Computed values

Sn₂SeTe, 2D slab, at the lattice parameters of Ge₂SeTe by HSE12 → theoretical bandgap energy 0.00 eV
monoclinic Cu₂CdSiTe₄ (C2) by HSE06 → theoretical bandgap energy 1.40 eV
monoclinic Mo₂Ru₇Co₃ (Pm), [100], [010] shear strain component = +6.75% by r2SCAN → density of states within about 0.4 eV of the Fermi energy 0.899 states/eV per atom, spin polarization around the Fermi energy -9.17 %, max. atomic spin moment m_s 1.641 μB, strain energy E_s 26.81 meV atom⁻¹, shearing stress (τ) 9.462 GPa
tetragonal CaLaAg (I4mm) by PBEsol → E_f -0.13 eV per atom
cubic Mn₄FeRu₃Ni₄Ga₄ (P-43m), +0.75% uniaxial strain parallel to [111] by HSE06 → net magnetic moment μ 1.23 μB per atom
triclinic Al₂Si₄S₁₁ (P-1) by r2SCAN+D3(BJ) → E_f -0.80 eV per atom
monoclinic C₂H₅N₃O₃ (Cc) by LDA → conduction-band effective mass 2.15 m_e
tetragonal Sr₂Pd₄As₃ (I-4m2), under biaxial strain of +0.5% in the (001) plane by PET-OMat-S (machine-learned potential) → atomic volume 21.4 Å3/atom
BaYAgTe3 (Cmcm) by HSE06 → theoretical bandgap energy 1.25 eV
orthorhombic Sr₃CaAu₆Ag₂ (F222), pressurized to 2 GPa by PBEsol → atomic volume 23.3 Å3/atom
rhombohedral BaMoF₆ (R-3), [11-20], [0001] shear strain component = +2.25% by r2SCAN → spin polarization around the Fermi energy 100 %, max. atomic spin moment m_s 1.742 μB
trigonal BaZn₂As₂ (P-3m1), under biaxial strain of +2% in the (0001) plane by PET-OMAD-S (machine-learned potential) → atomic volume 24.1 Å3/atom; vs measured: unstrained BaZn2As2 (Pnma): volume = 23.19 Å³/atom (diffraction)
hexagonal RbGeBi (P6₃mc) by r2SCAN → elastic stiffness c44 14.07 GPa, ν (Hill average) 0.250, polycrystalline longitudinal sound velocity 2.838 km/s, transverse wave speed c_T in a polycrystalline solid 1.638 km/s, θ_D^el 163.4 K
monoclinic RuFeP₄ (P2/m) by MACE-MPA-0 (machine-learned potential) → lowest ω_opt(Γ) (< 0 if imaginary) 163.3 cm-1
Ba4SrMgN2Bi2 (Cmmm) by SevenNet-0 (machine-learned potential) → E_f -0.79 eV per atom
rhombohedral Sc₂TiInO₆ (R3), pressurized to 6 GPa by HSE06 → theoretical bandgap energy 0.00 eV
triclinic Mg₃ZnPb₂S₄Se₂ (P1), under biaxial strain of -1.5% in the (001) plane by HSE06 → theoretical smallest direct gap 2.648 eV, strain energy E_s 1.841 meV atom⁻¹, mean biaxial stress (tension positive) -0.700 GPa
tetragonal ScRuC₂ (P4/nmm) by r2SCAN → E_f -0.20 eV per atom
hemusite (Cu₆SnMoS₈), pressurized to 2 GPa by HSE06 → atomic volume 19.5 Å3/atom
Cd2SeTe (P3m1), +2% biaxial strain in the (11-20) plane by HSE06 → theoretical smallest direct gap 0.842 eV, strain energy E_s 4.965 meV atom⁻¹, mean biaxial stress (tension positive) 1.368 GPa
trigonal Sn₃Ge₁₂Pb (P3m1), -1% uniaxial strain parallel to [11-20] by PBEsol → atomic volume 25.9 Å3/atom
9R-barium ruthenate (R-3m), under biaxial strain of -1% in the (0001) plane by PBEsol → atomic volume 13.2 Å3/atom; vs measured: unstrained BaRuO3 (R-3m): volume = 13.78 Å³/atom (diffraction)
Mg2ZnSn3O6 (Cm) by HSE06 → calculated density 4.725 g cm⁻³, average nearest-neighbor distance 2.051 Å, lattice parameter a 14.16 Å, unit cell dimension b 5.382 Å, c 5.305 Å, lattice angle β of the conventional cell 100.1 deg
tetragonal EuNiSi₃ (I4mm), at the lattice parameters of EuNiGe₃ by PBEsol → average nearest-neighbor distance 2.513 Å, average Si-site bond length (first coordination sphere) 2.356 Å
Pd2AlGe (P21/c) by PBEsol → θ_D^el 331.6 K
orthorhombic BaAu₂SiSe₄ (I222) by HSE06 → atomic volume 28.2 Å3/atom
orthorhombic CoIr₂Ni₃GeSi₅ (Pmm2) by r2SCAN → net magnetic moment μ 0.05 μB per atom
tetragonal TiNi₂Pt (P4/mmm), under biaxial strain of -1.5% in the (001) plane by r2SCAN → mean magnitude of the group velocity on the Fermi surface 3.043 10⁵ m/s, strain energy E_s 7.056 meV atom⁻¹, mean biaxial stress (tension positive) -5.811 GPa
trigonal MoW₂Se₄Te₂ (P3m1) by r2SCAN+rVV10 → theoretical bandgap energy 0.87 eV
Mn2PtNiN (P4/mmm), at 10 GPa by SevenNet-0 (machine-learned potential) → arithmetic mean of the Voigt and Reuss shear moduli 66.82 GPa, VRH Young's modulus 178.1 GPa, elastic stiffness c11 306.6 GPa, elastic stiffness c12 138.5 GPa, elastic stiffness c13 106.7 GPa, elastic stiffness c33 286.6 GPa
tetragonal PbCdF₄ (P4/mmm) by WC → theoretical bandgap energy 2.94 eV
tetragonal ScHfP (P4/nmm) by PET-OMAD-S (machine-learned potential) → arithmetic mean of the Voigt and Reuss shear moduli 58.25 GPa, VRH Young's modulus 149.6 GPa, elastic stiffness c11 154.9 GPa, elastic stiffness c12 110.3 GPa, elastic stiffness c13 67.51 GPa, elastic stiffness c33 242.6 GPa